DFT results

[PET-MAD-S 1.6 (machine-learned potential)] Ga5N2PSbAs [#8]: formation enthalpy = -0.19 eV per atom
[r²SCAN+D3(BJ)] Pt3TeSSe4 [#156], under biaxial strain of +1% in the (0001) plane: lattice parameter a = 3.791 Å, lattice parameter c = 15.26 Å, ρ_calc = 9.271 g/cm^3, mean distance to the closest neighbouring atom = 2.528 Å, d_min(S–first shell) = 2.486 Å, longest S bond length in the first coordination shell = 2.486 Å
[DFT (r2SCAN)] ordered Rb2Te0.5Se0.5 [#123] (remark: doubtful): hole eff. mass (directional harmonic avg.) = 2.729 m_e
[DD-r²SCANH] Sr2CaPbS4 [#10]: calculated E_gap = 3.67 eV
[PET-OMat-S+D3(BJ) (machine-learned potential)] β-MgCl2 [#164]: average κ_L at room temperature = 7.654 W/(m K), basal-plane (⊥ c) lattice thermal conductivity at room temperature = 10.61 W/(m K), κ_ph ∥ c at room temperature = 1.749 W/(m K), orientation-averaged phonon thermal conductivity at room temperature for isotopically pure material = 7.841 W/(m K)
[DFT-PBEsol] LiSnAs [#186]: mean density of states in a window of roughly ±0.2 eV centred on E_F = 0.282 states/eV per atom, C11 = 71.90 GPa, C12 = 79.21 GPa, C13 = 6.18 GPa, C33 = 51.15 GPa, C44 = 5.97 GPa
[BLYP] In2Al2N3As [Pm]: V/N = 16.8 Å3/atom
[DFT (r2SCAN)] Mg3Zn3SnO8 [#12]: electron band mass = 0.28 m_e
[DFT-PBEsol] MgCaGe2P4 [I-4]: V/N = 22.1 Å3/atom
[DFT-PBEsol] KBrCl2 [R-3m]: calculated smallest valence-to-conduction band gap at the same k-point = 2.476 eV
[DFT-PBEsol] Na3GaI4 [#139]: electron band mass = 0.28 m_e
[hybrid DFT (HSE06)] ordered Ca0.2Sr0.8Se0.6S0.4 [#8]: calculated E_gap = 3.20 eV
[DFT (r2SCAN)] NaPVO4 [I-4] (remark: doubtful: the run may have ended in a false, metastable or unconverged electronic or spin state): lowest zone-center optical phonon frequency (negative if imaginary) = -1210 cm^-1
[CAM-B3LYP] LiNi2IO6 [R3]: V/N = 10.6 Å3/atom
[hybrid DFT (HSE06)] HfNb2 [P-6m2]: C13 = 85.54 GPa, C33 = 301.9 GPa, C44 = 7.99 GPa, ν_H = 0.408
[hybrid DFT (HSE06)] ordered CsAuSe1.5S0.5 [#38]: formation enthalpy = -0.65 eV per atom
[MACE-MPA-0 (machine-learned potential)] Zr6MnFe2Rh3 [Cmmm]: polycrystalline shear modulus in the Voigt-Reuss-Hill approximation = 48.35 GPa, E_Hill = 130.3 GPa, maximum phonon frequency at Γ (simulation cell) = 218.2 cm^-1, formation energy referenced to the P4/mmm phases of Zr2MnRh and Zr2FeRh = -5.758 meV per atom, ν_H = 0.348, longitudinal sound velocity v_l (polycrystalline) = 4.974 km s⁻¹
[hybrid DFT (HSE06)] L12 PdCu3 [Pm-3m], at 3 GPa (remark: without LO-TO splitting): highest optical phonon frequency at Γ = 238 cm^-1
[rVV10] H2AlI5 [#1] (remark: without LO-TO splitting): highest optical phonon frequency at Γ = 1905 cm^-1
[r²SCAN+rVV10] ordered Mg0.4Cd0.2Zn0.4Te [#119] (remark: doubtful: it includes the strain energy of another functional's geometry): formation enthalpy = -0.71 eV per atom
[DFT-PBEsol] C40 CrSi2 [P6222], -1% biaxial strain in the (0001) plane: V/N = 11.4 Å3/atom [measured: unstrained CrSi2 (P6422): volume 12.02 Å³/atom (diffraction)]
[DFT-PBEsol] InSc3O6 [#148]: V/N = 12.5 Å3/atom
[DFT (r2SCAN)] NiAl2 [#189], lattice fixed to that of IrAl2: intrinsic resistivity at 300 K = 23.4 μΩ cm
[r²SCAN+rVV10] Ti2RuCu [#225]: formation enthalpy = -0.41 eV per atom
[DFT (r2SCAN)] Ba3CaBiTe2Br [Immm] (remark: doubtful: the cell and its end members may not have kept one structure): formation energy referenced to the I4/mmm phases of Ba4BiTe2Br and Ca4BiTe2Br = 39.73 meV per atom
[DFT (r2SCAN)] L12 Pt3Ag [Pm-3m], -1% uniaxial strain along [110]: calculated E_gap = 0.00 eV
[DFT (r2SCAN)] Ti4RhCu [#65]: V/N = 15.2 Å3/atom
[r²SCAN+rVV10] wolframite NiWO4, under biaxial strain of -1.5% in the (100) plane (remark: not the ground state): largest on-site spin moment = 1.686 Bohr magnetons [measured: unstrained NiWO4 (P2/c): ordered moment 2.25 μB (single crystal, for Ni, single-crystal neutron diffraction)]
[DFT-PBEsol] ZrTi2N [#65], lattice fixed to that of ZrTi2O: mean density of states in a window of roughly ±0.2 eV centred on E_F = 0.467 states/eV per atom, average Fermi velocity = 3.603 10⁵ m/s, Drude plasma energy ħω_p averaged over directions = 3.656 eV, orientation-averaged ρλ product = 16.98 10⁻¹⁶ Ω m²
[vdW-DF-cx] RbBrF2 [#166]: lowest zone-center optical phonon frequency (negative if imaginary) = 86.90 cm^-1
[DFT-PBEsol] Fr5CuO2Se [#123], lattice fixed to that of Fr5CuO2Po: lowest zone-center optical phonon frequency (negative if imaginary) = 16.67 cm^-1
[DFT-PBEsol] Zn2ScSn [#123] (remark: without LO-TO splitting): highest optical phonon frequency at Γ = 258 cm^-1